DFT results

Formula; Symmetry; System; lab value; Functional; Remark; Result
L12 PdCu3; -; -2% uniaxial strain along [111]; -; LDA (VWN); -; "DOS near E_F (about ±0.2 eV) 0.366 states/eV per atom; mean Fermi velocity ⟨v_F⟩ 6.920 10⁵ m/s"
monoclinic SnPd2SeS2; No. 12; -; -; PBEsol; -; formation energy -0.40 eV atom⁻¹
tetragonal PdAgSn4; No. 123; -; -; PET-OMAD-S (machine-learned potential); -; lowest ω_opt(Γ) (< 0 if imaginary) 41.43 cm^-1
Sr3Fe3Si2NbO14; P321; spins up-up-down; -; PBEsol+SOC; -; "magnitude of the largest atomic orbital magnetic moment 0.017 Bohr magnetons; total energy with respect to the ferromagnetically initialised state -67.14 meV per Fe atom"
monoclinic C16H24I4CuN2; No. 5; -; -; N12; doubtful: it includes the strain energy of another functional's geometry; formation energy -0.17 eV atom⁻¹
orthorhombic Pb2Cd2S3Te; No. 38; -; -; r²SCAN; -; formation energy -0.54 eV atom⁻¹
TiSSe; I212121; +2% uniaxial strain along [010], other dimensions held; -; PET-MAD-S 1.6+D3(BJ) (machine-learned potential); -; "strain-induced change in total energy 0.759 meV/atom; σ (uniaxial, tension positive) 0.451 GPa"
Ba2ZnSeO6; Fm-3m; -; -; PET-OMat-S (machine-learned potential); -; B_0 119 GPa
wolframite-type indium vanadate; No. 13; +2% biaxial strain in the (100) plane, other dimensions held; -; HSE06; -; theoretical E_gap 2.90 eV
fergusonite lutetium niobate; No. 15; +2% uniaxial strain along [010], other dimensions held; -; HSE06; -; theoretical E_gap 5.31 eV
rhombohedral BaPb3; No. 166; +2.25% uniaxial strain along [0001]; -; r²SCAN; -; mean atomic volume 34.7 Å3/atom
orthorhombic Sr4Hg3Ga; No. 25; -; -; LDA; -; mean atomic volume 29.5 Å3/atom
β-mercury sulfide; No. 216; -; formation enthalpy = -53.6 kJ/mol (metacinnabar, 298.15 K); PBEsol; -; formation energy -0.18 eV atom⁻¹
O3-NaNiO2; R-3m; -; NaNiO2 (C2/m): volume = 9.98 Å³/atom (diffraction); r²SCAN; -; mean atomic volume 9.7 Å3/atom
RuNi2Pt2Pd; P4/mmm; +2% biaxial strain in the (001) plane; -; r²SCAN; doubtful; "DOS near E_F (about ±0.2 eV) 1.268 states/eV per atom; spin polarisation of the electronic states near the Fermi level -58.04 %; largest local magnetic moment (spin contribution) 0.817 Bohr magnetons"
tetragonal TaNbRh6; No. 123; -3% biaxial strain in the (001) plane; -; r²SCAN; -; out-of-plane strain normal to (001) 2.737 %